OFR2 run on tetragonal PtLaGe2Si (space group I4mm) finished: E_form = -0.8 eV atom⁻¹
MACE-MPA-0+D3(BJ) (machine-learned potential) run on rhombohedral GaAlAu2O4 (space group R-3m) finished: elastic tensor component C44 = 36.13 GPa, isotropic Poisson ratio (VRH) = 0.329, v_L (polycrystal) = 4.979 km/s, polycrystalline shear wave velocity = 2.511 km/s, Debye temperature from elastic constants = 368.9 K
BEEF-vdW run on trigonal Sn3In3Pd4 (space group P3m1) (remark: doubtful) finished: electronic DOS in a window of about ±0.2 eV centered on the Fermi energy = 0.369 states/eV per atom
PBEsol+SOC run on hexagonal Li3Sb (space group P6_3/mmc), +1.2% biaxial strain in the (0001) plane finished: calculated bandgap = 0.3 eV; vs expt.: Li3Sb (hexagonal, P63/mmc): band gap 1.0 eV (n-type)
HSEsol run on monoclinic Co7Ta2 (space group C2/m), on the lattice of Hf2Co7 finished: calculated bandgap = 0.0 eV
WC run on hexagonal Ga2Lu (space group P6/mmm) (remark: doubtful: it includes the strain energy of another functional's geometry) finished: E_form = -0.6 eV atom⁻¹
PET-MAD-S 1.6 (machine-learned potential) run on cubic In4AgCu3Hf4Mg4 (space group P-43m) (remark: without LO-TO splitting) finished: maximum zone-center phonon frequency (no LO-TO splitting) = 270 cm⁻¹
rev-vdW-DF2 run on cubic BiIn2Se (space group Fd-3m) finished: electronic DOS in a window of about ±0.4 eV centered on the Fermi energy = 0.492 states/eV per atom
PBEsol run on MgZrCoIn (space group P4222) finished: E_form = 0.0 eV atom⁻¹
HSE06 run on rhombohedral AuSbO2 (space group R-3m), -1% biaxial strain in the (0001) plane finished: calculated bandgap = 0.8 eV
EAM (force field) run on orthorhombic Au2PdNi3Ta2 (space group Ibam), Ibam order with 25% unlike pairs (remark: doubtful: it relaxed to a cell whose proportions differ from the given one's by over 8%) finished: E − E(C222 ordering) = -12.76 meV/atom
HISS run on triclinic C24H56BiI9N4 (space group P-1) finished: calculated smallest direct gap = 3.159 eV; vs expt.: optical gap 1.58 eV (absorption onset)
HSE06 run on monoclinic Sn3Cu7 (space group C2/m), on the lattice of Ni7Sn3 finished: calculated bandgap = 0.0 eV
PBEsol run on Au2GaSe3 (space group Cc) finished: electronic DOS in a window of about ±0.4 eV centered on the Fermi energy = 0.403 states/eV per atom
r2SCAN run on Zr2Mo2CN3 (space group Imm2), +1% uniaxial strain along [010] finished: electronic DOS in a window of about ±0.2 eV centered on the Fermi energy = 0.428 states/eV per atom, strain energy E_s = 1.857 meV/atom, uniaxial stress (+ tensile, − compressive) = 5.418 GPa
HISS+SOC run on orthorhombic V2TiZr3Ge4 (space group Amm2) finished: electronic DOS in a window of about ±0.2 eV centered on the Fermi energy = 0.396 states/eV per atom
PBEsol run on Au2GeSe3 (space group Imm2) finished: E_form = 0.0 eV atom⁻¹
rev-vdW-DF2 run on TaMo3Se6Te2 (space group Cm), -2% uniaxial strain along [100] finished: calculated bandgap = 0.0 eV
r2SCAN run on tetragonal CuPd5Ti2 (space group I4/mmm), on the lattice of Mn2Pd5Cu finished: average nearest-neighbour interatomic distance = 2.721 Å, mean bond length between the Ti site and its 12 nearest neighbours = 2.738 Å
r2SCAN run on tetragonal Cu7Ir (space group P4/mmm) finished: E_form = 0.1 eV atom⁻¹
PBEsol run on cubic Sn3MnSr (space group Pm-3m), on the lattice of SrMnGa3 finished: net spin moment = 0.3 μ_B/atom
PBEsol run on Pt4CuZn3 (space group I4/mmm) finished: E_form = -0.5 eV atom⁻¹
rev-vdW-DF2 run on hexagonal NbTe2 (space group P6_3/mmc), +2% biaxial strain in the (0001) plane finished: electronic DOS in a window of about ±0.4 eV centered on the Fermi energy = 0.681 states/eV per atom, strain energy E_s = 7.596 meV/atom, half-trace of the in-plane stress tensor (compression negative) = 2.392 GPa
PBEsol run on VCoGe2 (space group P4/nmm) finished: wavenumber of the lowest-lying optical phonon at the Brillouin zone centre (negative if imaginary) = 98.50 cm⁻¹